Band gap, by material and method

vacancy-ordered double perovskite Cs2SnCl6. Calculations give 3.95 eV with mBJ, 3.19 eV with r²SCAN and 5.16 eV with GW (G₀W₀@PBE). Measurements give 4.39 eV (optical gap, powder, UV-vis absorption edge), 4.53 eV (optical gap, powder, diffuse reflectance) and 3.97 eV (optical gap, cubic vacancy-ordered double perovskite, powder, UV-visible reflectance/absorption).

LuIn3 (Pm-3m). Calculations give 0.00 eV with HSE, 0.00 eV with GGA-PBEsol and 0.00 eV with GGA-PBE. Experiment gives 0 eV (a metal, no gap).

NaYbO2 (R-3m). Calculations give 0.60 eV with r²SCAN. In the lab it is 4.5 eV (optical absorption).

perovskite KNiF3. Calculations give 6.39 eV with mBJ, 1.14 eV with LDA and 1.24 eV with GGA-PBEsol. Experiment gives 6.2 eV (cubic perovskite, approximate value).

K2Hg6S7 (P-421m). Calculations give 1.42 eV with HSEsol, 0.95 eV with r²SCAN and 1.51 eV with HSE. Measurements give 1.51 eV.

cubic KTaO3. Calculations give 3.28 eV with GW (G₀W₀@PBEsol), 3.58 eV with HSE and 3.50 eV with mBJ. In the lab it is 3.5 eV (n-type) and 3.62 eV (cubic perovskite, 286 K, second of two analyses of same data, Faraday effect).

CsGeB3O7 (Pna21). Calculations give 6.64 eV with HSE, 4.88 eV with LDA and 4.71 eV with GGA-PBEsol. Measurements give 5.76 eV.

defect chalcopyrite ZnGa2Te4. Calculations give 1.80 eV with HSE, 2.08 eV with GW (G₀W₀@r2SCAN) and 0.84 eV with LDA. Experiment gives 1.35 eV (defect chalcopyrite, 298 K).

BaBiBS4 (C2/m). Calculations give 1.66 eV with GGA-PBEsol, 1.96 eV with GGA-PBE and 2.34 eV with r²SCAN. Measurements give 2.34 eV (experimental value quoted from Geng et al.).

stibnite-type Bi2S3. Calculations give 1.98 eV with HSE, 2.70 eV with PBE0 and 1.21 eV with GGA-PBEsol. In the lab it is 1.3 eV (direct), 1.29 eV (powder, diffuse reflectance), 1.28 eV and 1.25 eV (orthorhombic).

Cs2NaYI6 (P21/c). Calculations give 3.75 eV with r²SCAN and 4.37 eV with HSE. Measurements give 3.65 eV (optical gap, powder, diffuse reflectance).

YbPtGe (Pnma). Calculations give 0.00 eV with r²SCAN, 0.00 eV with GGA-PBEsol and 0.00 eV with HSE. Experiment gives 0 eV (a metal, no gap).

C15 YIr2 (Fd-3m). Calculations give 0.00 eV with HSE, 0.00 eV with GGA-PBEsol and 0.00 eV with LDA. Experiment gives 0 eV (a metal, no gap).

triclinic FeVO4 (P-1). Calculations give 2.59 eV with r2SCAN+U, 2.59 eV with r2SCAN+U+rVV10 and 3.58 eV with HSE. In the lab it is 2.1 eV (optical gap).

Zr3Al (Pm-3m). Calculations give 0.00 eV with r²SCAN, 0.00 eV with LDA and 0.00 eV with GGA-PBE. Measurements give 0 eV (a metal, no gap).

D03-ordered Fe3Al. Calculations give 0.00 eV with LDA, 0.00 eV with HSE and 0.00 eV with r²SCAN. In the lab it is 0 eV (metallic, no gap).